monoclinic sodium yttrium chloride by PBE -> bulk modulus 17 GPa
Cu3Au3Si (space group R-3m) by r²SCAN -> bulk modulus 147 GPa
ThCuSn (space group P6$_{3}$/mmc) by r²SCAN -> bulk modulus 98 GPa
Ba2AuN (space group P63/mmc) by r2SCAN+rVV10 -> bulk modulus 43 GPa
Föppl-structure dilithium peroxide by r²SCAN -> bulk modulus 81 GPa; vs lab value: bulk modulus = 94.77 GPa (powder, synchrotron XRD in a diamond anvil cell to 57 GPa)
GdNi$_{2}$Ir$_{3}$ (space group P6/mmm) by r²SCAN -> bulk modulus 226 GPa
LaCuZnP$_{2}$ (space group P3m1) by r2SCAN+rVV10 -> bulk modulus 93 GPa
Rh$_{2}$Te$_{3}$ (space group Pbcn) by PBE -> bulk modulus 104 GPa
Ni4BeB (space group P4/nbm) by r²SCAN -> bulk modulus 238 GPa
CaLu3Mg2Ga3 (space group Amm2) by r²SCAN -> bulk modulus 60 GPa
FeSi-type PdGa by PBE -> bulk modulus 129 GPa
LiCaBi (space group P63mc) by r2SCAN+rVV10 -> bulk modulus 36 GPa